DFT results

[PBEsol on HSE06 bands+SOC] zinc-blende ZnS (F-43m), -1% biaxial strain in the (001) plane: one-third of the trace of the electron mobility tensor at 300 K = 465.7 cm² V⁻¹ s⁻¹, μn (∥ strain plane, avg., 300 K) = 465.6 cm² V⁻¹ s⁻¹, electron mobility μe normal to the strain plane at 300 K = 465.8 cm² V⁻¹ s⁻¹, 300 K hole mobility μp, avg. over crystal directions = 56.21 cm² V⁻¹ s⁻¹, ⟨μh⟩ in the strained plane (300 K) = 57.92 cm² V⁻¹ s⁻¹, hole mobility perpendicular to the strained plane at 300 K = 52.78 cm² V⁻¹ s⁻¹; vs experimental value: unstrained ZnS (sphalerite, F-43m): electron mobility 180 cm²/(V s) (298 K); unstrained ZnS (β, zincblende, F-43m): hole mobility 10 cm²/(V s)
[PBE0@PBE] CaF2 (Fm-3m), +4.5% biaxial strain in the (001) plane: calculated E_gap = 9.6 eV; vs experimental value: unstrained CaF2 (Fm-3m): band gap 12.0 eV (approximate value)
[r2SCAN] tetragonal strontium carbide: V/N = 19 Å³ per atom; vs experimental value: volume 19.09 Å³/atom (diffraction)
[PBEsol] B₃N₂P (I-4m2, tetragonal): total (electronic + ionic) dielectric constant = 10
[BLYP] γ-magnesium orthosilicate, at 2.5 GPa (remark: doubtful): mh* (harmonic average over directions) = 3.236 mₑ
[HSE06@PBE] rocksalt potassium bromide: calculated E_gap = 5.6 eV; vs experimental value: band gap 7.4 eV (rock salt, mostly low-temperature values)
[SCAN] NbRh₂Al (P4/mmm, tetragonal): DOS near EF (about ±0.2 eV) = 0.488 states/eV per atom, average Fermi velocity = 6.184 10⁵ m/s
[PBEsol] CuAu-ordered InGaSb₂: compression modulus = 47 GPa
[PBEsol] KO₃Br (R3m, rhombohedral): lowest zone-centre optic mode frequency (negative when imaginary) = 99.36 1/cm
[PBE] GaBAs2 (P-4m2), +2% biaxial strain in the (001) plane, other dimensions held: strain energy = 8.821 meV per atom, average in-plane normal stress (+ tensile, − compressive) = 3.694 GPa
[PBEsol] theta-tantalum nitride (P-6m2, hexagonal), uniaxial strain ∥ [1-100]: +2.25%: V/N = 11 Å³ per atom; vs experimental value: unstrained TaN (P-6m2): volume 10.78 Å³/atom (diffraction)
[r2SCAN] AgZnP (F-43m): calculated E_gap = 0.0 eV
[PBE0] antifluorite K2O (Fm-3m): calculated min. direct gap = 4.425 eV
[r2SCAN] NbMo (Pm-3m, cubic) (remark: without LO-TO splitting): highest Γ-point phonon frequency = 255 1/cm
[PBE] alpha-LiAlO2 (R-3m) (remark: without LO-TO splitting): highest Γ-point phonon frequency = 706 1/cm
[PBEsol] Ta₂NbN₃ (P-6, hexagonal): compression modulus = 318 GPa
[PBEsol] ceria (CeO2) (Fm-3m), at 10 GPa: a = 5.314 Å, theoretical density = 7.617 g/cc, nearest-neighbor distance averaged over all atoms = 2.301 Å, shortest O nearest-neighbour distance = 2.301 Å, first-shell O bond distance (max.) = 2.301 Å, relative volume change = -4.561 %; vs experimental value: CeO2 (Fm-3m) at ambient pressure: density 7.3 g/cm³ (given as specific gravity); CeO2 (cerianite, Fm-3m) at ambient pressure: a = 5.411 Å
[r2SCAN] kotulskite (palladium monotelluride), under biaxial strain of -1.5% in the (0001) plane: DOS near EF (about ±0.2 eV) = 0.504 states/eV per atom, average Fermi velocity = 5.715 10⁵ m/s, directionally averaged bare plasma frequency = 5.507 eV, intraband plasma frequency ωp (E ∥ ab) = 4.873 eV, c-axis unscreened plasma energy = 6.594 eV, product of resistivity and electron mean free path, averaged over directions = 10.78 10⁻¹⁶ Ω m²
[PBEsol] TiRu₂ (Cmmm, orthorhombic): lowest zone-centre optic mode frequency (negative when imaginary) = 105.8 1/cm
[PBEsol] MoRu₂Al (P4/mmm, tetragonal): product of resistivity and electron mean free path, averaged over directions = 10.27 10⁻¹⁶ Ω m², ρ0λ within the basal plane = 11.82 10⁻¹⁶ Ω m², ρ0λ along c = 8.131 10⁻¹⁶ Ω m², VRH Poisson's ratio = 0.326, polycrystalline longitudinal sound velocity = 6.447 km/s, polycrystalline transverse sound velocity = 3.274 km/s
[r2SCAN] Hf₃MoAl₂N₂ (P3m1, trigonal): calculated E_gap = 0.0 eV
[PBE0@PBE] chalcopyrite-type LiPN₂, at 15 GPa: calculated min. direct gap = 6.413 eV
[SevenNet-0 (machine-learned potential)] AlIn₂N₂P (I-4m2, tetragonal) (remark: doubtful: it relaxed to a cell whose proportions differ from the given one's by over 8%): C44 = 4.22 GPa, VRH Poisson's ratio = 0.428, calculated Vickers hardness (empirical relation) = 2.208 GPa
[PBEsol] zinc-blende AlAs (F-43m), -0.75% biaxial strain in the (110) plane (remark: without LO-TO splitting): highest Γ-point phonon frequency = 360 1/cm; vs experimental value: unstrained AlAs (zinc blende, F-43m): highest zone-centre phonon 363 cm⁻¹ (Raman)